| Crystal | Space group | System | Theory | Remark | Atomic volume [Å3/atom] | experimental value |
|---|---|---|---|---|---|---|
| Ti10B5CSi4 | Pm | - | DFT (r2SCAN) | - | 13.3 | - |
| ordered Ba0.5Ca0.5Mg2Sb2 | Cmme | - | PET-MAD-S 1.6 (machine-learned potential) | - | 29.4 | - |
| ordered ZrPdCuGa0.5Al0.25In0.25 | I-42m | - | DFT (PBEsol) | - | 15.8 | - |
| In3P2Sb | I4/mmm | P = 3 GPa | HISS | - | 22.0 | - |
| C6H12N2O8 | P-1 | - | rVV10 | - | 8.8 | volume = 8.99 Å³/atom (120 K, diffraction) |
| InCuMg2S4 | I-42m | - | r2SCAN-L | - | 21.8 | - |
| kesterite copper zinc silicon sulfide | I-4 | - | DFT (PBEsol) | - | 17.5 | Cu2ZnSiS4 (Pmn21): volume = 18.26 Å³/atom (296 K, diffraction) |
| BaRh2Sn | Pmmn | - | LDA+SOC | - | 22.8 | - |
| In2AgNi2Co3 | R3m | - | SevenNet-0 (machine-learned potential) | - | 14.1 | - |
| NbW2ZrC4 | C2/m | - | DFT (PBEsol) | - | 11.0 | - |
| CuZn5O6 | P3m1 | - | DFT (r2SCAN) | - | 11.8 | - |
| MgZn3Se4 | Cm | Cm order with 42% unlike pairs | BLYP+U+D4 | - | 23.9 | - |
| Ni8Zr | I4/mmm | alternating spin-up and spin-down (001) planes | DFT (r2SCAN) | - | 11.5 | - |
| In4Rh2IrBa | R-3m | (11-20) biaxial strain, ε = +4.5% | PET-OMAD-S (machine-learned potential) | - | 23.3 | - |
| La12NiAuIn4 | P-62m | - | hybrid DFT (HSE06) | - | 32.0 | - |
| Pt12LaB6 | R-3m | - | DFT (PBEsol) | - | 13.7 | - |
| Sn4CdSe5 | I4/m | (001) biaxial strain, ε = -0.75% | PET-OMAD-S (machine-learned potential) | - | 25.2 | - |
| Pd8Ir | I4/mmm | - | DFT (r2SCAN) | - | 14.8 | - |
| arsenic trioxide | R3m | uniaxial strain ε = -1% along [1-100] | rVV10 | doubtful: it relaxed to a cell whose proportions differ from the given one's by over 8% | 18.0 | unstrained As2O3 (P21/c): volume = 15.74 Å³/atom (diffraction) |
| InAgAuNi | F-43m | - | DFT (r2SCAN) | - | 16.4 | - |
| PbMg2Cl6 | P-31m | - | DFT (LDA) | - | 23.6 | - |
| CuPo | F-43m | - | PBEsol+SOC | - | 27.3 | - |
| Al2Ga2NSb3 | C2 | - | DFT (r2SCAN) | - | 23.1 | - |
| C10H5F5Fe | P21/m | P = 1 GPa | r2SCAN+D3(BJ) | - | 9.8 | C10H5F5Fe (P21/m) at ambient pressure: volume = 10.81 Å³/atom (100 K, diffraction) |
| BaRuO3 | P63mc | -1.5% biaxial strain in the (10-10) plane | DFT (r2SCAN) | - | 14.2 | unstrained BaRuO3 (R-3m): volume = 13.78 Å³/atom (diffraction) |
| ordered KCd0.5Zn0.5F3 | Fm-3m | - | hybrid DFT (HSE06) | - | 15.4 | - |
| C6Al2Cl10N2S4 | P-1 | at 1 GPa | DFT (LDA) | - | 19.0 | C6Al2Cl10N2S4 (P-1) at ambient pressure: volume = 22.63 Å³/atom (293 K, diffraction) |
| HfMnRhNi | F-43m | - | DFT (PBEsol) | - | 14.5 | - |
| Co2VSi3 | R3m | uniaxial strain ε = +0.5% along [0001] | DFT (r2SCAN) | - | 12.9 | - |
| In3AgSb3 | I4mm | P = 3 GPa | BEEF-vdW | - | 25.4 | - |
| PdNiHf8 | P4/mmm | uniaxial strain ε = +1% along [110] | MACE-MPA-0 (machine-learned potential) | - | 20.2 | - |
| Au2BaP2 | I4/mmm | - | DFT (r2SCAN) | - | 21.3 | - |